DFT results

Mg2GeO4 in No. 121 by AM05 (remark: doubtful) → harmonic average of the effective mass of holes over crystal directions 4.427 m_0
SiS2 in Pna21 by PBEsol (remark: without LO-TO splitting) → highest phonon wavenumber at q = 0 (without LO–TO splitting) 562 1/cm [expt.: SiS2 (bulk chain structure of edge-sharing tetrahedra, Ibam): highest zone-centre phonon 630 cm⁻¹ (Raman)]
ordered NaBr0.75I0.25 in No. 221 by PET-OMAD-S (machine-learned potential) → polycrystalline longitudinal sound velocity 3.188 km/s, transverse elastic wave velocity in the polycrystal 1.814 km/s, Θ_D (elastic) 197.8 K
HgSnSrO2Br2 in No. 8, in the unit cell of SrSnHgO2Cl2 by r2SCAN → average nearest-neighbor distance 2.413 Å, average distance from the Br site to its first coordination shell 3.150 Å
ordered SrSe0.4S0.4Te0.2 in No. 8 by PET-MAD-S 1.6 (machine-learned potential) → bulk elastic modulus 45 GPa
Be3MgO4 in No. 8 by MS0 → formation energy per atom -2.79 eV/atom
ordered CdGeAs0.5P1.5 in No. 5, under uniaxial strain of -1% in the [100] direction by vdW-DF-cx → theoretical minimum direct band gap 0.368 eV
Ca4Ir2PdPtZn2 in Cm by r2SCAN → formation energy per atom -0.66 eV/atom